bcc Nb by DFT-r2SCAN -> average DOS within approximately ±0.2 eV of the Fermi level 1.448 states/eV per atom, average electron speed at the Fermi level 5.836 10⁵ m/s
AlPN2, sheet by PBE+D4 -> electron effective mass m* 0.31 m_e
CuGaI4 in I-4, +0.75% biaxial strain in the (001) plane by PET-OMAD-S (machine-learned potential) -> E(ε) − E(0) 0.089 meV per atom, ⟨σ∥⟩ (tension positive) 0.053 GPa
In2AlN3 in P-3m1, +1.2% uniaxial strain along [11-20] by MACE-MPA-0 (machine-learned potential) -> average volume per atom 11.5 A^3/atom
Hf2CSi in #59 by DFT-PBE -> average volume per atom 15.9 A^3/atom
perovskite MgGeO3, +1% biaxial strain parallel to (001), zero out-of-plane strain by HSE06@PBE -> theoretical smallest direct gap 4.443 eV; vs expt.: unstrained MgGeO3 (Pbca): optical gap 5.68 eV (polycrystal, 295 K, diffuse reflectance)
Y2Se3 in #166 by DFT (LDA) (remark: without LO-TO splitting) -> highest phonon wavenumber at q = 0 (without LO–TO splitting) 229 1/cm
rock salt TiN by DFT-PBE -> average volume per atom 9.6 A^3/atom; vs expt.: volume 9.51 Å³/atom (diffraction)